DFT results

DD-RSH-CAM run on Nd3Ga3Al2SnO14 (P321) (remark: 4f levels left out) finished: computed band gap = 7.02 eV
HSE06 run on orthorhombic germanium monotelluride finished: computed band gap = 0.58 eV [experiment: GeTe (distorted rock salt, R3m): band gap = 0.6 eV]
evGW0 run on CuPt-ordered GaAlAs2 (R3m) finished: computed band gap = 2.01 eV
HSE06 run on Al4SnSb2Te (I-42m) finished: computed band gap = 1.62 eV
HSE06 run on chalcopyrite ZnGeP2 (I-42d) finished: computed band gap = 1.89 eV [experiment: band gap = 2.2 eV]
HSE06 run on YAlTe3 (Ama2) finished: computed band gap = 1.62 eV
r²SCAN+rVV10 run on Mg5TeSe4 (I-4m2) finished: computed band gap = 2.49 eV
r²SCAN run on Rb2BaNb2O7 (C2/m) finished: computed band gap = 2.17 eV
r²SCAN run on Al2V4O9 (P-3c1) finished: computed band gap = 0.32 eV
r²SCAN+rVV10 run on PbPr2S4 (I-42d) (remark: 4f levels left out) finished: computed band gap = 2.31 eV
HSE06 run on CuZn2GaTe4 (I-42m) finished: computed band gap = 1.70 eV
HSE06 run on Na2ZnPtO4 (P2/m) finished: computed band gap = 2.61 eV
HSE06 run on Sc2O2S (scandium oxysulfide) (P6_3/mmc) finished: computed band gap = 3.20 eV
r²SCAN run on SnVO4 (I4_1md) finished: computed band gap = 0.65 eV
r²SCAN run on Ga4Cr2O9 (P-3c1) finished: computed band gap = 3.16 eV
r²SCAN+rVV10 run on GeNb2O6 (C2/c) finished: computed band gap = 2.09 eV
HSE06 run on GaAlO3 (Pna21) finished: computed band gap = 5.45 eV [experiment: GaAlO3 (alloy, R-3c): band gap = 6.45 eV (film, XPS energy-loss onset)]
G0W0 with spin-orbit coupling run on In2GeS (I-42d) finished: computed band gap = 0.53 eV
DD-r²SCANH with spin-orbit coupling run on Bi3B5O12 (Pnma) finished: computed band gap = 5.47 eV
HSE06 run on La2SnTe (I41/amd) finished: computed band gap = 0.00 eV
r²SCANh run on zircon-type ScVO4 (I41/amd) finished: computed band gap = 3.93 eV [experiment: optical gap = 3.49 eV (77 K, lowest band of the luminescence excitation spectrum)]
HSE06 run on Na2H4TeO6 (C2/c) finished: computed band gap = 4.92 eV
r²SCAN run on RbAgPS3 (P-1) finished: computed band gap = 2.56 eV
HSE06 run on CsCuCdS2 (I-4m2) finished: computed band gap = 2.28 eV